DFT results

At the DFT-r2SCAN level, NiCr2Se2S2 in C2/m shows a volume per atom of 18.3 A^3/atom. According to DFT-r2SCAN, triclinic LiPHF5 in P-1, #2 has a volume per atom of 10.9 A^3/atom. At the r2SCAN+rVV10 level, rhombohedral Au4BaSb2 in R-3m, #166 shows a volume per atom of 24.1 A^3/atom. Experimentally, BiKSe2 (R-3m) has a volume of 30.22 Å³/atom (298 K, diffraction). At the DFT-r2SCAN level, rhombohedral BiKSe2 in R-3m, #166 shows a volume per atom of 30.6 A^3/atom. According to r2SCAN+rVV10, Ge3Si2O9 in C2 has a volume per atom of 14.5 A^3/atom. Experimentally, HgF2 (Fm-3m) has a volume of 14.17 Å³/atom (diffraction). At the DFT-r2SCAN level, orthorhombic mercury difluoride (HgF2) in Pnma, #62 shows a volume per atom of 13.0 A^3/atom. At the r2SCAN+rVV10 level, rhombohedral CdCs4Ge3Cl12 in R3m, #160 shows a volume per atom of 29.6 A^3/atom. At the r2SCAN+rVV10 level, tetragonal InZn2CuSe4 in I-42m, #121 shows a volume per atom of 23.3 A^3/atom. At the DFT-r2SCAN level, orthorhombic Al4Ru3Li in Pmmm, #47 shows a volume per atom of 13.4 A^3/atom. According to DFT-r2SCAN, K2CaBeF6 in Fm-3m has a volume per atom of 12.8 A^3/atom. According to DFT-PBEsol, LiRaCl3 in R-3c has a volume per atom of 23.4 A^3/atom. According to r2SCAN+rVV10, cubic HgTh2Te in Fm-3m, #225 has a volume per atom of 28.0 A^3/atom. In experiments on MgH2 (P42/mnm), the volume is 10.27 Å³/atom (diffraction). At the r2SCAN+rVV10 level, α-MgH2 in P42/mnm shows a volume per atom of 10.0 A^3/atom. At the DFT-PBEsol level, cubic IrBaNaH6 in F-43m, #216 shows a volume per atom of 12.7 A^3/atom. In experiments on CaCO3 (P1), the volume is 12.37 Å³/atom (diffraction). At the DFT-r2SCAN level, triclinic calcium carbonate (CaCO3) in P1, #1 shows a volume per atom of 11.8 A^3/atom. At the DFT-r2SCAN level, triclinic Sm3BO3S3 in P-1, #2 shows a volume per atom of 17.4 A^3/atom. According to DFT-HSE06, hexagonal BeNaP in P63/mmc, #194 has a volume per atom of 17.1 A^3/atom. According to r2SCAN+rVV10, PbCr2Se4 in P2/m has a volume per atom of 23.8 A^3/atom. At the r2SCAN+rVV10 level, triclinic W4CsS8 in P-1, #2 shows a volume per atom of 24.5 A^3/atom. When Zn2AuAg (Fm-3m) is measured, the volume is 15.60 Å³/atom (diffraction). According to DFT-r2SCAN, cubic Zn2AuAg in Fm-3m, #225 has a volume per atom of 15.5 A^3/atom. At the r2SCAN+rVV10 level, monoclinic Sr2KSbTe4 in C2/m, #12 shows a volume per atom of 35.7 A^3/atom. According to r2SCAN+rVV10, hexagonal Al2CaAs2 in P63/mmc, #194 has a volume per atom of 23.0 A^3/atom. In experiments on Li2BeH4 (P21/c), the volume is 8.76 Å³/atom (293 K, diffraction). According to r2SCAN+D3, Li2BeH4 in Fd-3m has a volume per atom of 7.1 A^3/atom. According to r2SCAN+rVV10, orthorhombic Pb2Ba3Br10 in Pnma, #62 has a volume per atom of 32.3 A^3/atom. At the r2SCAN+rVV10 level, Li3Ge4Br11 in P-1 shows a volume per atom of 27.6 A^3/atom. At the r2SCAN+rVV10 level, triclinic Ga2KI3Br4 in P1, #1 shows a volume per atom of 36.1 A^3/atom. According to HSE06+D3, tetragonal N2H8PdCl4 in P422, #89 has a volume per atom of 14.1 A^3/atom. According to DFT-PBEsol, tetragonal Hg3RhTm4 in P4/mmm, #123 has a volume per atom of 22.1 A^3/atom. At the r2SCAN+rVV10 level, monoclinic Zn2Se3O7 in Cm, #8 shows a volume per atom of 16.5 A^3/atom. At the r2SCAN+rVV10 level, orthorhombic VCuO2F2 in Cmcm, #63 shows a volume per atom of 10.6 A^3/atom. According to DFT-r2SCAN, tetragonal Pt2IrPa in P4/mmm, #123 has a volume per atom of 17.4 A^3/atom. At the DFT-r2SCAN level, hexagonal CuSm2Li2As3 in P63mc, #186 shows a volume per atom of 20.8 A^3/atom.